DFT results

We ran DFT (r2SCAN) on VCu5AgBe3 in P4mm, no. 99 and found that its largest atomic moment is 1.04 μB, its magnetisation is 0.00 T, its size of the spin polarisation at Fermi level is 0.00 % and its lead of parallel spins over the best other order is -28 meV per magnetic atom. When Heusler Co2MnSi is calculated with DFT (r2SCAN), the largest atomic moment is 3.09 μB, the magnetisation is 1.33 T, the size of the spin polarisation at Fermi level is 100 % and the lead of parallel spins over the best other order is 179 meV per magnetic atom. In experiments on Co2MnSi (Fm-3m), the ordered moment is 3.57 μB (Heusler, for Mn) and the saturation magnetisation is 1.282 T (bulk). When Cr2TiV2O10 in P2_1/m, no. 11 is calculated with r2SCAN+U (remark: the magnetic order is undecided), the largest atomic moment is 2.42 μB, the magnetisation is 0.00 T and the lead of parallel spins over the best other order is -6 meV per magnetic atom. When Mn8InSn3S16 in Pmmm, no. 47 is calculated with DFT (r2SCAN), the largest atomic moment is 4.30 μB, the magnetisation is 0.00 T, the size of the spin polarisation at Fermi level is 0.00 % and the lead of parallel spins over the best other order is -34 meV per magnetic atom. We ran DFT (r2SCAN) on NbMoGa8 in Pm-3m, no. 221 and found that its largest atomic moment is 0.32 μB, its magnetisation is 0.04 T, its size of the spin polarisation at Fermi level is 21 % and its lead of parallel spins over the best other order is 14 meV per magnetic atom. When Ti2Mo3CrC6 in P-6m2, no. 187 is calculated with DFT (r2SCAN), the largest atomic moment is 0.66 μB, the magnetisation is 0.00 T, the size of the spin polarisation at Fermi level is 0.00 % and the lead of parallel spins over the best other order is -8 meV per magnetic atom. When Li5Sr3Si4 in P-6, no. 174 is calculated with r2SCAN+rVV10 (remark: the magnetic order is undecided), the largest atomic moment is 0.10 μB, the magnetisation is 0.00 T and the size of the spin polarisation at Fermi level is 9 %. When PrNiO3 in Pnma is calculated with DFT (r2SCAN) (remark: 4f moments left out), the largest atomic moment is 0.98 μB, the magnetisation is 0.21 T, the size of the spin polarisation at Fermi level is 100 % and the lead of parallel spins over the best other order is 15 meV per magnetic atom. We ran r2SCAN+U on SrLaMoTcO6 in P2_1, no. 4 and found that its largest atomic moment is 1.56 μB, its magnetisation is 0.00 T and its lead of parallel spins over the best other order is -187 meV per magnetic atom. We ran DFT (r2SCAN) on Ca4AuTe3 in Pm-3m, no. 221 and found that its largest atomic moment is 0.08 μB, its magnetisation is 0.04 T and its size of the spin polarisation at Fermi level is 60 %. When RbCoMn2O6 in P-31m is calculated with r2SCAN+U (remark: the magnetic order is undecided), the largest atomic moment is 2.67 μB, the magnetisation is 0.50 T and the lead of parallel spins over the best other order is 0.0 meV per magnetic atom. We ran r2SCAN+U on LaCrO3 in Pnma and found that its largest atomic moment is 2.37 μB, its magnetisation is 0.00 T and its lead of parallel spins over the best other order is -63 meV per magnetic atom. When it is measured, the ordered moment is 2.49 μB (powder, for Cr, neutron diffraction).